Calculated properties

Mn$_2$Se$_4$Sn (space group P2/m, #10) by PBEsol+SOC -> net magnetization 0.00 μ_B/atom
FeGaMg (space group I4mm, #107) by DFT-HSE06 (remark: not the ground state) -> net magnetization 0.84 μ_B/atom
L12 MnNi$_3$ (space group Pm$\bar{3}$m, #221), +2% strain along the [110] axis, no transverse cell relaxation by TPSS -> net magnetization 1.29 μ_B/atom; vs experiment: unstrained MnNi3 (Cu3Au type (L1_2), Pm-3m): saturation moment per atom 1.02 μB
Ge$_2$LaMn$_2$N (space group Cmmm, #65), (001)-plane biaxial strain: +2% by DFT-HSE06 -> net magnetization 0.00 μ_B/atom
Co$_2$InMn (space group Fm$\bar{3}$m, #225) by DFT (LDA) -> net magnetization 1.04 μ_B/atom
IrMnNiV (space group Pmmm, #47), under uniaxial strain of -2% in the [100] direction by WC (remark: doubtful) -> net magnetization 0.42 μ_B/atom
Mn$_4$Pd$_3$Pt (space group I4/mmm, #139), under uniaxial strain of -1.2% in the [100] direction by DFT-HSE06 -> net magnetization 0.00 μ_B/atom
L10 CoPt by DFT (LDA) -> net magnetization 1.03 μ_B/atom; vs experiment: net moment 1.2 μB/atom
Cs2KRuH6 (space group Fm-3m) by DFT-HSE06 -> net magnetization 0.10 μ_B/atom
FeNbO$_6$Pb$_2$ (space group Fm$\bar{3}$m, #225) by DFT-HSE06 (remark: not the ground state; doubtful: two programs disagree under PBEsol) -> net magnetization 0.50 μ_B/atom
CrMn$_2$Ni (space group Fm$\bar{3}$m, #225) by AM05 (remark: doubtful) -> net magnetization 1.24 μ_B/atom
Ce$_2$O$_2$Te (space group P$\bar{3}$m1, #164) by LDA (VWN) -> net magnetization 0.38 μ_B/atom
Co$_2$Si (space group Fm$\bar{3}$m, #225) by r²SCAN-L (remark: doubtful) -> net magnetization 0.10 μ_B/atom
1T-Te$_2$V, (0001)-plane biaxial strain: -1.5% by HSE12s -> net magnetization 0.55 μ_B/atom
MnRu3Ga2 (space group P-3m1) by DFT (LDA) -> net magnetization 0.40 μ_B/atom
AlCoIrTi (space group F$\bar{4}$3m, #216) by WC -> net magnetization 0.25 μ_B/atom
CoRh$_5$ (space group P4/mmm, #123), under 3 GPa pressure by DFT-PBEsol -> net magnetization 0.00 μ_B/atom
Co$_6$Ga$_4$MnV (space group C2/m, #12) by PBEsol+SOC -> net magnetization 0.52 μ_B/atom
FePb (space group P6/mmm, #191) by DFT (LDA) -> net magnetization 0.89 μ_B/atom
Ba$_2$S$_2$Se$_2$V (space group I4/mmm, #139), at the lattice parameters of Ba$_2$TaS$_2$Se$_2$ by DFT-r2SCAN -> net magnetization 0.14 μ_B/atom
orthorhombic CuGeO$_3$ (space group Pmma, #51), (001)-plane biaxial strain: +1%, cell clamped out of plane by optB86b-vdW+U (remark: not the ground state) -> net magnetization 0.20 μ_B/atom
Hf4CoAg (space group P4/mmm) by DFT-r2SCAN -> net magnetization 0.17 μ_B/atom
CuNi$_3$ (space group P4/mmm, #123) by MS2 -> net magnetization 0.47 μ_B/atom
FeGa (space group Cmcm, #63) by DFT-PBEsol (remark: not the ground state) -> net magnetization 0.91 μ_B/atom